Calculated properties

half-Heusler YNiBi (space group F-43m) by DFT-PBEsol => bulk modulus 90 GPa
In3GaN4 (space group Pm) by GFN1-xTB (tight binding) => energy relative to the Cm order with 42% unlike pairs -4.079 meV/atom
LiTaN2 (space group R-3m) by DFT (r2SCAN) => hole mass (harmonic mean over directions) 0.374 m_e
CeOS (space group F-43m) by r2SCAN+D3(BJ) => formation energy -2.43 eV per atom
BiScSTe2, sheet by SevenNet-0 (machine-learned potential) => mean in-plane Young's modulus of the sheet 45.20 N/m
WSTe (space group P-6m2), +2.4% biaxial strain in the (0001) plane, other dimensions held by PBE+D3(BJ) (remark: without LO-TO splitting) => highest zone-center phonon 388 cm⁻¹
MgZnO2 (space group P3m1), +1% biaxial strain in the (0001) plane by DFT-PBEsol => lowest optical phonon at the zone centre (negative if imaginary) 133.0 cm⁻¹, mean electronic relative permittivity 3.831, long-wavelength refractive index (mean over directions) 1.957
ordered PbS0.5Se0.5, 2D sheet by HSEsol => computed band gap 1.76 eV
WV3SeTe7 (space group Pm), +0.5% biaxial strain in the (001) plane by r2SCAN+rVV10 => volume 24.3 Å³ per atom
Ru3NiPt2Al6 (space group Cmmm) by PET-OMat-S (machine-learned potential) => volume 13.7 Å³ per atom
Fe2P-type MnFeP by AM05 (remark: doubtful: it includes the strain energy of another functional's geometry) => formation energy -0.61 eV per atom
ordered KIn1.5Ga1.5 (space group R3m) by DFT-PBEsol (remark: doubtful) => mean distance to the nearest neighbour 3.012 Å
Cu2In2O5 (space group P63/mmc) by DFT-PBE => magnetic moment 0.22 μB per atom
GaAl2N3 (space group P63mc), +5.4% shear strain between [1-100] and [0001] by hybrid DFT (HSE06) => computed smallest direct gap 4.228 eV; vs measured: GaAl2N3 (alloy, P63mc): band gap = 4.87 eV (film, optical transmittance and reflectance)
gamma-TiCu, +0.75% biaxial strain in the (110) plane by EAM (force field) => volume 15.0 Å³ per atom; vs measured: unstrained TiCu (P4/nmm): volume = 14.22 Å³/atom (diffraction)
Cu2AsBr (space group P3m1) by optB88-vdW => computed band gap 0.00 eV